r2SCAN predicts that HfZnAl (Imma) (remark: the magnetic order is undecided) has a maximum local moment m_max of 0.20 Bohr magnetons, a magnetisation μ0M of 0.00 T, a Fermi-level spin polarization magnitude of 0.00 % and an energy of the lowest non-ferromagnetic order relative to the ferromagnetic state of -3 meV per magnetic atom. r2SCAN predicts that La5Rh15B4 (P4/mmm, tetragonal) (remark: the magnetic order is undecided) has a maximum local moment m_max of 0.16 Bohr magnetons, a magnetisation μ0M of 0.03 T, a Fermi-level spin polarization magnitude of 10 % and an energy of the lowest non-ferromagnetic order relative to the ferromagnetic state of 0.0 meV per magnetic atom. r2SCAN gives NbFeB (P-62m, hexagonal) a maximum local moment m_max of 1.82 Bohr magnetons, a magnetisation μ0M of 0.13 T, a Fermi-level spin polarization magnitude of 28 % and an energy of the lowest non-ferromagnetic order relative to the ferromagnetic state of -129 meV per magnetic atom. r²SCAN+U predicts that In2V2O7 (C2/m) (remark: the magnetic order is undecided) has a maximum local moment m_max of 0.87 Bohr magnetons, a magnetisation μ0M of 0.16 T and an energy of the lowest non-ferromagnetic order relative to the ferromagnetic state of 0.0 meV per magnetic atom. r2SCAN gives Co3Ga2B2 (Cmmm, orthorhombic) a maximum local moment m_max of 0.92 Bohr magnetons, a magnetisation μ0M of 0.40 T, a Fermi-level spin polarization magnitude of 8 % and an energy of the lowest non-ferromagnetic order relative to the ferromagnetic state of 15 meV per magnetic atom. r2SCAN gives Hf2TcCo (Fm-3m, cubic) a maximum local moment m_max of 1.21 Bohr magnetons, a magnetisation μ0M of 0.00 T, a Fermi-level spin polarization magnitude of 0.00 % and an energy of the lowest non-ferromagnetic order relative to the ferromagnetic state of -154 meV per magnetic atom. r2SCAN predicts that MnPdGe (P-62m, hexagonal) has a maximum local moment m_max of 3.92 Bohr magnetons, a magnetisation μ0M of 0.92 T, a Fermi-level spin polarization magnitude of 0.00 % and an energy of the lowest non-ferromagnetic order relative to the ferromagnetic state of 9 meV per magnetic atom. Experiment gives it a saturation moment per atom of 1.167 μB (powder, 6 K, saturation magnetization). r2SCAN predicts that NdFe2Al (Pmma, orthorhombic) (remark: 4f moments left out; the magnetic order is undecided) has a maximum local moment m_max of 2.54 Bohr magnetons, a magnetisation μ0M of 0.66 T, a Fermi-level spin polarization magnitude of 4 % and an energy of the lowest non-ferromagnetic order relative to the ferromagnetic state of 1 meV per magnetic atom. r2SCAN gives Zr6FeGa2 (P-62m) a maximum local moment m_max of 1.37 Bohr magnetons, a magnetisation μ0M of 0.00 T, a Fermi-level spin polarization magnitude of 0.00 % and an energy of the lowest non-ferromagnetic order relative to the ferromagnetic state of -11 meV per magnetic atom. r2SCAN predicts that MnGa3 (P4_2/mnm, tetragonal) has a maximum local moment m_max of 2.08 Bohr magnetons, a magnetisation μ0M of 0.00 T, a Fermi-level spin polarization magnitude of 0.00 % and an energy of the lowest non-ferromagnetic order relative to the ferromagnetic state of -39.5 meV per magnetic atom. r²SCAN+U gives Zn2V4O9 (P-1, triclinic) a maximum local moment m_max of 1.42 Bohr magnetons, a magnetisation μ0M of 0.46 T and an energy of the lowest non-ferromagnetic order relative to the ferromagnetic state of 5 meV per magnetic atom. r²SCAN+U predicts that γ-Fe2WO6 has a maximum local moment m_max of 3.96 Bohr magnetons, a magnetisation μ0M of 0.00 T and an energy of the lowest non-ferromagnetic order relative to the ferromagnetic state of -97 meV per magnetic atom. r2SCAN predicts that Fe4Ni (R-3m, rhombohedral) has a maximum local moment m_max of 2.98 Bohr magnetons, a magnetisation μ0M of 2.42 T, a Fermi-level spin polarization magnitude of 55 % and an energy of the lowest non-ferromagnetic order relative to the ferromagnetic state of 138 meV per magnetic atom. In the lab, Fe0.8Ni0.2 (alloy) shows a saturation moment per atom of 2.22 μB. r2SCAN predicts that MnFe4Ga (P-3m1) has a maximum local moment m_max of 3.28 Bohr magnetons, a magnetisation μ0M of 2.07 T, a Fermi-level spin polarization magnitude of 24 % and an energy of the lowest non-ferromagnetic order relative to the ferromagnetic state of 60 meV per magnetic atom. r²SCAN+U gives Li4Ni3Ti3Sb2O16 (Cm) a maximum local moment m_max of 1.67 Bohr magnetons, a magnetisation μ0M of 0.00 T and an energy of the lowest non-ferromagnetic order relative to the ferromagnetic state of -4 meV per magnetic atom. r2SCAN predicts that Mn2InGe (I4mm, tetragonal) has a maximum local moment m_max of 3.71 Bohr magnetons, a magnetisation μ0M of 0.02 T, a Fermi-level spin polarization magnitude of 1 % and an energy of the lowest non-ferromagnetic order relative to the ferromagnetic state of -129 meV per magnetic atom. r2SCAN predicts that PaMnSi (Pnma, orthorhombic) has a maximum local moment m_max of 2.99 Bohr magnetons, a magnetisation μ0M of 0.00 T, a Fermi-level spin polarization magnitude of 0.00 % and an energy of the lowest non-ferromagnetic order relative to the ferromagnetic state of -4 meV per magnetic atom. r2SCAN gives Th2Mn2Co15 (R-3m, rhombohedral) a maximum local moment m_max of 3.48 Bohr magnetons, a magnetisation μ0M of 1.40 T, a Fermi-level spin polarization magnitude of 51 % and an energy of the lowest non-ferromagnetic order relative to the ferromagnetic state of 40 meV per magnetic atom. r2SCAN predicts that MnFeCo2 (Fm-3m, cubic) has a maximum local moment m_max of 3.14 Bohr magnetons, a magnetisation μ0M of 2.31 T, a Fermi-level spin polarization magnitude of 28 % and an energy of the lowest non-ferromagnetic order relative to the ferromagnetic state of 244 meV per magnetic atom. r2SCAN gives LuFeO3 (P6_3cm, hexagonal) a maximum local moment m_max of 3.71 Bohr magnetons, a magnetisation μ0M of 0.00 T and an energy of the lowest non-ferromagnetic order relative to the ferromagnetic state of -219 meV per magnetic atom. In experiments on LuFeO3 (P63cm), the ordered moment is 2.84 μB (for Fe, 6 K, neutron diffraction). In experiments on LuFeO3 (orthorhombically distorted perovskite, Pnma), the saturation magnetisation is 0.0119 T. r²SCAN+U gives potassium manganese phosphate (P-1, triclinic) a maximum local moment m_max of 4.12 Bohr magnetons, a magnetisation μ0M of 0.00 T and an energy of the lowest non-ferromagnetic order relative to the ferromagnetic state of -4 meV per magnetic atom. r2SCAN gives Na4VO4 (P-1, triclinic) a maximum local moment m_max of 0.68 Bohr magnetons, a magnetisation μ0M of 0.00 T and an energy of the lowest non-ferromagnetic order relative to the ferromagnetic state of -2 meV per magnetic atom. r2SCAN predicts that Hf3Ti2Ga3 (P63/mcm) (remark: the magnetic order is undecided) has a maximum local moment m_max of 0.56 Bohr magnetons, a magnetisation μ0M of 0.13 T, a Fermi-level spin polarization magnitude of 32 % and an energy of the lowest non-ferromagnetic order relative to the ferromagnetic state of 2 meV per magnetic atom. r2SCAN predicts that ZrMnSi2 (Pbam) has a maximum local moment m_max of 2.50 Bohr magnetons, a magnetisation μ0M of 0.00 T, a Fermi-level spin polarization magnitude of 0.00 % and an energy of the lowest non-ferromagnetic order relative to the ferromagnetic state of -41 meV per magnetic atom.